First-principles data

RbBrF2 in P63/mmc, +1% biaxial strain in the (0001) plane by AM05 → volume 28.1 Å³/atom
cubic Mg$_{3}$HgTe$_{4}$ in P$\bar{4}$3m, cubic by PET-OMat-S (machine-learned potential) → volume 35.1 Å³/atom
ZrSi2 in Cmcm, +1.5% uniaxial strain along [100] by r2SCAN → volume 16.9 Å³/atom; vs measured: unstrained ZrSi2 (Cmcm): volume = 16.71 Å³/atom (diffraction)
tetragonal Hf$_{2}$IrAg in P4/mmm, tetragonal by PBEsol → volume 17.9 Å³/atom
trigonal Sc$_{3}$HfSb$_{2}$C$_{2}$ in P3m1, trigonal by LAK → volume 18.3 Å³/atom
tetragonal Cs$_{2}$SeF$_{2}$Cl$_{4}$ in I4/mmm, tetragonal, ε_[110] = +0.75%, uniaxial by LDA → volume 24.1 Å³/atom
trigonal ZrSiNbN$_{3}$ in P3m1, trigonal by PBEsol → volume 9.9 Å³/atom
monoclinic AlGa$_{3}$N$_{3}$Sb in Cm, monoclinic by HSE06 → volume 16.9 Å³/atom
monoclinic PbAg$_{2}$SiSTe$_{3}$ in Cm, monoclinic by r²SCANh+SOC → volume 29.8 Å³/atom
orthorhombic VMnAl$_{2}$ in Imm2, orthorhombic by r2SCAN → volume 12.7 Å³/atom
rhombohedral Ga$_{4}$AlSb$_{2}$As$_{3}$ in R3m, rhombohedral by PBEsol → volume 25.1 Å³/atom
L12 HfPt3 in Pm-3m, -1.5% biaxial strain in the (001) plane by r2SCAN → volume 15.8 Å³/atom; vs measured: unstrained HfPt3 (P63/mmc): volume = 15.83 Å³/atom (diffraction)
pyrochlore Lu$_{2}$V$_{2}$O$_{7}$ in Fd$\bar{3}$m, cubic, ε_[110] = +1.2%, uniaxial by MACE-MPA-0 (machine-learned potential) → volume 11.3 Å³/atom
monoclinic Ca$_{4}$Sn$_{2}$SeO$_{7}$ in Pm, monoclinic by MACE-MPA-0 (machine-learned potential) → volume 15.1 Å³/atom
tetragonal KAgC$_{2}$ in P4/mmm, tetragonal by PET-OMAD-S (machine-learned potential) → volume 23.5 Å³/atom
tetragonal ZnCdSe$_{2}$ in P$\bar{4}$m2, tetragonal by r2SCAN → volume 25.6 Å³/atom
cubic Ni$_{3}$ZnC in Pm$\bar{3}$m, cubic, -0.8% isotropic strain within the (001) plane by r2SCAN → volume 10.3 Å³/atom
tetragonal LaLu$_{2}$Cu in P4mm, tetragonal by HSE06 → volume 27.7 Å³/atom
cubic YRhAgZn in F$\bar{4}$3m, cubic by SevenNet-0 (machine-learned potential) → volume 18.5 Å³/atom
tetragonal NbRu$_{2}$Pt in P4/mmm, tetragonal by LAK → volume 15.5 Å³/atom
tetragonal YZnIn$_{5}$ in P4/mmm, tetragonal by r2SCAN → volume 24.3 Å³/atom
orthorhombic PtSbTe in Pmn2$_{1}$, orthorhombic by HSE06 → volume 24.7 Å³/atom
cubic ScRuRhGa in F$\bar{4}$3m, cubic by LDA → volume 14.2 Å³/atom
tetragonal copper nitroprusside (FeCuC$_{5}$N$_{6}$O), +1.2% isotropic strain within the (001) plane by PBEsol → volume 19.6 Å³/atom
WAl in Pmma by r2SCAN → volume 15.3 Å³/atom
monoclinic In$_{3}$Al$_{2}$SbS$_{6}$ in C2/m, monoclinic by PBEsol → volume 21.3 Å³/atom
Fr2K4I4BrCl in Cm by PET-MAD-S 1.6 (machine-learned potential) → volume 45.9 Å³/atom
tetragonal perovskite KNbO$_{3}$, ε_[001] = -4.5%, uniaxial by r2SCAN → volume 12.6 Å³/atom; vs measured: unstrained KNbO3 (P4mm): volume = 12.98 Å³/atom (diffraction)
monoclinic InAl$_{2}$GaO$_{6}$ in Cm, monoclinic by LDA → volume 10.5 Å³/atom
Mo2B3 in Imm2 by HSE12s → volume 9.5 Å³/atom
MnAl5 in P-62m, +1% biaxial strain in the (0001) plane by PBEsol → volume 14.3 Å³/atom
cubic MnCo$_{2}$ in Fd$\bar{3}$m, cubic by HSE06 → volume 12.9 Å³/atom